Simulation summary

crystal	space group	system	theory	remark	result	experiment
sodium hexafluorotantalate (NaTaF6)	P4_2/mcm, No. 132	-	DFT (r2SCAN)	-	cell volume per atom 13.7 Å3/atom	-
β-As2Te3	R-3m	+0.8% biaxial strain in the (0001) plane	r²SCAN+D3(BJ)	-	a-axis lattice constant 4.077 Å; unit cell dimension c 29.39 Å; mass density 6.272 g/cm3; avg. NN distance rNN 2.863 Å; min. Te–1NN distance 2.834 Å; longest center-to-vertex distance in the Te coordination polyhedron 2.980 Å	unstrained As2Te3 (R-3m): a = 4.047, c = 29.492 Å (300 K, powder diffraction); unstrained As2Te3 (monoclinic, C2/m): density = 6.25 g/cm³
Ba2Sr2SbBr5	Immm, No. 71	-	PET-OMat-S+D3(BJ) (machine-learned potential)	-	cell volume per atom 38.1 Å3/atom	-
magnesium strontium sulfide Mg2SrS3	P-3m1, No. 164	-	WC	-	effective mass of electrons 0.43 m₀	-
In2TaAsO8	Cmmm, No. 65	-	hybrid DFT (HSE06)	doubtful	effective mass of electrons 0.45 m₀	-
Y-Ru-In compound YRuIn5	P4/mmm, No. 123	-	LDA+SOC	-	near-Fermi-level density of states (DOS, window half-width ≈ 0.2 eV) 0.405 states/eV per atom	-
K2CdSnBr6	R3	-	PET-MAD-S 1.6 (machine-learned potential)	-	B0 23 GPa	-
CuAsTe	Pmn2_1, No. 31	-	HISS	-	near-Fermi-level density of states (DOS, window half-width ≈ 0.2 eV) 0.360 states/eV per atom	-
AsSeCl	P2_1/m, No. 11	-	SevenNet-0+D3(BJ) (machine-learned potential)	doubtful: it relaxed to a cell whose proportions differ from the given one's by over 8%	wavenumber of the lowest-lying optical phonon at the Brillouin zone centre (negative if imaginary) -62.91 cm-1	-
manganese tungsten boride MnW3B8	Fmmm, No. 69	-	DFT (PBEsol)	not the ground state	near-Fermi-level density of states (DOS, window half-width ≈ 0.4 eV) 0.449 states/eV per atom; electron spin polarization in an energy window around EF 9.00 %; Voigt–Reuss–Hill shear modulus 150.9 GPa; E_Hill 388.0 GPa; maximum zone-centre phonon frequency ω_max of the modelled cell 879.5 cm-1; highest spin magnetic moment among all atomic sites 2.846 μB	-
Cu-Ni-Al compound Cu3NiAl8	Pm-3m, No. 221	-	MS-B86bl	-	cell volume per atom 15.7 Å3/atom	-
Cd3SSe2	Cmc2_1, No. 36	-	DFT (PBEsol)	doubtful	avg. NN distance rNN 2.560 Å; a-axis lattice constant 12.73 Å; cell parameter along the b axis 7.345 Å	-
indium silver antimonide InAg2Sb	R-3m, No. 166	-	DFT (PBEsol)	-	wavenumber of the lowest-lying optical phonon at the Brillouin zone centre (negative if imaginary) 51.52 cm-1	-
Sc2RhZn3	R-3m	-	PET-OMat-S (machine-learned potential)	-	B0 103 GPa	-
Au-Cu compound Au2Cu	I4/mmm, No. 139	-	DFT (PBEsol)	-	B0 171 GPa	-
calcium zinc tungsten oxide CaZn2WO6	R3, No. 146	-	r²SCAN+D3(BJ)	-	ΔEf -2.28 eV/atom	-